Simulation summary

Rb2TeCl4I2 (space group I4/m); GGA-PBEsol; calculated smallest direct gap 2.227 eV
ZnMgS2 (space group P3m1), -1.2% (0001) biaxial strain; HSE; calculated smallest direct gap 3.737 eV
Pb3Sb2S4Te2 (space group R-3m); rVV10; calculated smallest direct gap 0.210 eV
Mg4SnSiO8 (space group P3m1); HSE; calculated smallest direct gap 4.803 eV
CuLi4Br5 (space group R3m); B3PW91; calculated smallest direct gap 3.635 eV
3R-WS2 (space group R3m); HSE06+D3(BJ); calculated smallest direct gap 2.373 eV; vs measured: smallest direct gap = 2.06 eV (3R, 77 K, A exciton transition energy, exciton binding not added)
CoAsO4 (space group C2/m); HSE06+D3(BJ); calculated smallest direct gap 4.619 eV; shear modulus (Hill average) 63.53 GPa; Young's modulus (Hill average) 155.3 GPa; Poisson's ratio (Hill average) 0.222
Al2GaAs3 (space group I-4m2); LDA; calculated smallest direct gap 1.251 eV
VNO5 (space group P4/nmm); evGW0@r²SCAN; calculated smallest direct gap 3.844 eV
Rb2PdH6 (space group Fm-3m), -1.6% uniaxial strain along [110]; M05-2X; calculated smallest direct gap 6.646 eV
Re2As3P5 (space group P1); HISS; calculated smallest direct gap 0.753 eV; hole mass (harmonic mean over directions) 0.386 m_e
VAlO4 (space group P2/c), at a pressure of 3 GPa; HSE; calculated smallest direct gap 2.882 eV
Al2InN3 (space group Cc), constrained to the GaAl2N3 lattice; HISS; calculated smallest direct gap 4.808 eV
Li2GeO3 (space group Cmc2_1); GGA-PBEsol; calculated smallest direct gap 3.767 eV; vs measured: optical gap = 6.0 eV
SnGeSi4 (space group P3m1); HSE; calculated smallest direct gap 0.910 eV
LuTeF (space group R-3m); HSE; calculated smallest direct gap 1.695 eV
ScAgS2 (space group P-421m); DD-r²SCANH; calculated smallest direct gap 1.558 eV
T-NbYO4, uniaxial [001] strain of +1.5%, laterally clamped; DD-RSH-CAM+SOC; calculated smallest direct gap 6.994 eV; vs measured: unstrained NbYO4 (C2/c): optical gap = 4.3 eV (luminescence excitation spectrum)
AgLiSe (space group F-43m), constrained to the LiAgTe lattice; SCAN0; calculated smallest direct gap 1.470 eV
MoLaN3 (space group Pmc2_1), uniaxial [010] strain of +1.6%, laterally clamped; HSE; calculated smallest direct gap 2.314 eV
ZnTe (space group P6422); HSE; calculated smallest direct gap 1.339 eV; vs measured: ZnTe (zincblende, F-43m): band gap = 2.3 eV
scheelite-type VLuO4, +1% (110) biaxial strain; HSE; calculated smallest direct gap 4.124 eV; vs measured: unstrained VLuO4 (I41/amd): band gap = 3.8 eV (single crystal)
CdMg3O4 (space group C2/m), constrained to the Mg3ZnO4 lattice; LDA; calculated smallest direct gap 3.135 eV
In2CaO4 (space group Cmcm); GGA-PBEsol; calculated smallest direct gap 1.770 eV; vs measured: In2CaO4 (Pnma): band gap = 3.2 eV (powder, approximate, RuO2-loaded photocatalyst)